crystal; symmetry; system; observed; functional; volume [Å3/atom]
Mn2Pt3Au3; Pmmm; -; -; r²SCAN; 15.9
LiRhSe2; P-3m1; at 4 GPa; -; PET-OMAD-S (machine-learned potential); 16.4
Hf4CdC3; P63/mmc; -; -; PBEsol; 14.7
L12 Pt3V; -; (001) biaxial strain, ε = +3%; unstrained Pt3V (Pm-3m): volume 14.59 Å³/atom (diffraction); r2SCAN-L; 15.5
rhombohedral intermetallic Fe4CoAl2; R-3m, No. 166; at a pressure of 2 GPa; -; EAM (force field); 12.3
tetragonal intermetallic FeAu7; I4/mmm, No. 139; -; -; SevenNet-0 (machine-learned potential); 17.4
tetragonal intermetallic Ca2MgNi4Al3; P-4m2, No. 115; +0.8% uniaxial deformation along [001]; -; r²SCAN; 17.2
monoclinic intermetallic CrRu2Ir6; C2/m, No. 12; (001) biaxial strain, ε = +1.6%; -; r²SCAN; 14.1
orthorhombic ordered Si0.5Ge0.4Sn0.1; Imm2, No. 44; +2.4% uniaxial deformation along [001]; -; HSE06; 22.7
trigonal YGeTaO6; P-31c, No. 163; -; -; PBEsol; 12.1
V2NbGa2; P4/mbm; -0.8% uniaxial strain along [110]; -; HSE06; 14.7
tetragonal cadmium arsenide CdAs2; I4122, No. 98; (100) biaxial strain, ε = +0.8%; -; PET-OMAD-S (machine-learned potential); 24.9
monoclinic strontium tin chloride Sr2SnCl8; C2/m, No. 12; -; -; r²SCAN; 28.3
monoclinic C4H2N2O4; P21/c, No. 14; at a pressure of 6 GPa; C4H2N2O4 (P21/c) at ambient pressure: volume 10.12 Å³/atom (293 K, diffraction); r2SCAN+D3(BJ); 8.2
InGa2TeSe2; P3m1; -1% biaxial strain in the (0001) plane; -; HSE06+D3; 28.2
tetragonal magnesium gold phosphide MgAu4P2; P42/mnm, No. 136; -; -; MACE-MPA-0 (machine-learned potential); 19.1